Simulation summary

formula  space group  case  functional  remark  V/N [Å³ per atom]  expt.
RuAl3Cu2  #99  external pressure of 1.5 GPa  GGA-PBE  -  14  -
Sn2P  I41/amd  +2.25% biaxial strain in the (001) plane  PET-MAD-S 1.6 (machine-learned potential)  -  24  -
Hf4AuAgAl6  #12  -  GGA-PBEsol  -  17  -
Ni3Zn  #221  -  GGA-PBE  -  11  -
InGaAl2N4  #111  -  r²SCAN  -  12  -
RuAgO3  #227  +1.5% [111] uniaxial strain  LDA  -  12  -
Ni8GeSi7  Cm  -  GFN1-xTB (tight binding)  doubtful: it relaxed to a cell whose proportions differ from the given one's by over 8%  14  -
HgCd4S3Se2  #160  -  Stillinger-Weber (force field)  -  26  -
Pt2Si  #194  external pressure of 6 GPa  GGA-PBEsol  -  14  Pt2Si (I4/mmm) at ambient pressure: volume 15.49 Å³/atom (diffraction)
Zr2MoN3  #71  -  MACE-MPA-0 (machine-learned potential)  -  12  -
Ag3Ga3Sn2  #25  external pressure of 1 GPa  PET-OMat-S (machine-learned potential)  -  20  -
rock-salt AgCl  Fm-3m  -  r²SCAN+D3(BJ)  -  21  volume 21.33 Å³/atom (diffraction)
SnSi3C4  #38  -1.6% [100] uniaxial strain  SevenNet-l3i5 (machine-learned potential)  -  12  -
CuZn5O6  P3m1  -  GGA-PBE  -  12  -
CrMoN2  #166  -  SevenNet-0 (machine-learned potential)  not the ground state  9  -
CuIn4GaS8  #216  ε_biax = +2% in the (111) plane  PET-OMAD-S (machine-learned potential)  -  21  -
Zr2SSe2Te  #156  -  PBE+D3(BJ)  -  25  -
cubic LaAlO3  Pm-3m  -2% uniaxial strain along [001]  MS2  -  11  unstrained LaAlO3 (Pm-3m): volume 11.11 Å³/atom (diffraction)
LaAlGe  I41md  +0.75% uniaxial strain along [110]  GGA-PBE  -  24  unstrained LaAlGe (I41md): volume 23.23 Å³/atom (diffraction)
Hf4ZrC5  I4/mmm  +0.75% biaxial strain in the (001) plane  PET-OMat-S (machine-learned potential)  -  13  -
Hf2AlC3  P-3m1  -  GGA-PBEsol  -  11  -
MgAl2SiO6  P-6m2  at 3 GPa  PBE+rVV10L  -  10  -
AlCu  #166  -  GGA-PBEsol  -  13  AlCu (C2/m): volume 14.03 Å³/atom (diffraction)
Cu2O  #224  -  PBEsol+D3(BJ)  -  12  volume 12.96 Å³/atom (diffraction)